First-principles data

formula, symmetry, case, functional, remark, computed width of the largest electronic gap close to EF [eV], computed ε(lowest unoccupied) − ε(highest occupied) [eV], expt.
HfWO5, Pmma, -, SCAN, -, 0.393, 0.393, -
Ba3Zr2O7, I4/mmm, "As substituting for O (site 1 of 3), 1 of 14 replaced", DFT-PBEsol, "doubtful: the moment doesn't fit the electron count, so bands are partly filled on this k-mesh", 1.237, 0.000, -
AgCuI2, P3m1, -, DFT-HSE06, -, 2.537, 2.537, -
chalcopyrite LGSe, -, -, HSE06@PBE, -, 3.065, 3.065, "band gap = 3.4 eV (powder, optical band gap)"
Ge3Si3N8, Pm, -, revPBE+D3(BJ), -, 3.383, 3.383, -
In2GaAl2P5, Cm, "neutral In-on-Al antisite (site 1 of 2), 30-atom cell", PBE+D3, -, 1.429, 1.429, -
Al3PSb2, Cm, "neutral Sb vacancy, 30-atom cell", DFT-r2SCAN, -, 0.781, 0.000, -
rutile stannic oxide, -, "Cl substituting for O, 1 of 16 replaced", r2SCAN+D3(BJ), -, 0.649, 0.000, "undoped SnO2 (rutile, P42/mnm): band gap = 3.7 eV (0 K)"
GeSi4C5, I-4m2, "neutral Si-on-Ge antisite, 50-atom cell", DFT-PBE, -, 1.414, 1.414, -
Y3ScO6, R3, -, DFT-HSE06, -, 6.184, 6.184, -
InAl2P3, P3m1, -, PBEsol+D3(BJ), -, 1.202, 1.202, -
ScPb2TaO6, Amm2, "neutral O self-interstitial, 30-atom supercell", DFT-PBEsol, -, 2.559, 2.559, -